Calculated properties

DFT (LDA) gives the (100) surface of AuTlSe2 in I-4m2 (5.5 Å film) (remark: doubtful: the cells may differ in a second way, such as a distortion that only some of them made, so their differences needn't come from the stated change) an electron work function of 5.13 eV.
DFT-PBEsol predicts that the (10-11) facet of rhombohedral Cu4Al in R-3m, rhombohedral (4.5 Å film) has an electron work function of 4.43 eV.
r2SCAN+rVV10 predicts that the (101) surface of CoSn2 in I4/mcm (4.1 Å film) has an electron work function of 4.54 eV.
DFT-PBE predicts that the (001) facet of CrB-type VB in Cmcm, orthorhombic (10.4 Å film) has an electron work function of 3.96 eV.
DFT-PBE predicts that the (110) surface of B2 TiOs in Pm-3m (8.7 Å film) has an electron work function of 4.53 eV.
DFT-r2SCAN predicts that the (111) facet of L12 NbZn3 (4.5 Å film) has an electron work function of 4.30 eV.
optB86b-vdW gives the (0001) facet of hexagonal LiHg3 in P63/mmc, hexagonal (4.7 Å film) an electron work function of 4.08 eV.
DFT-PBE gives a freestanding sheet of C (remark: doubtful) an electron work function of 4.22 eV.
DFT-PBE gives the (11-20) facet of trigonal SrGaSiH in P3m1, trigonal (6.3 Å film) an electron work function of 3.88 eV.
In the lab, PtSn4 (orthorhombic PtSn4, Ccce) shows a work function of 4.7 eV (film, (010) face, photoemission secondary electron cut-off). DFT-PBEsol predicts that the (001) facet of orthorhombic PtSn4 in Ccce, orthorhombic (6.4 Å film) has an electron work function of 4.12 eV.
DFT-PBE predicts that the (11-20) facet of O3-NaCoO2 in R-3m, rhombohedral (7.2 Å film) has an electron work function of 3.15 eV.
WC predicts that P substituting for Te (5-fold site) in a sheet of LaTe3 (1 in 24) (remark: doubtful) has an electron work function of 5.31 eV.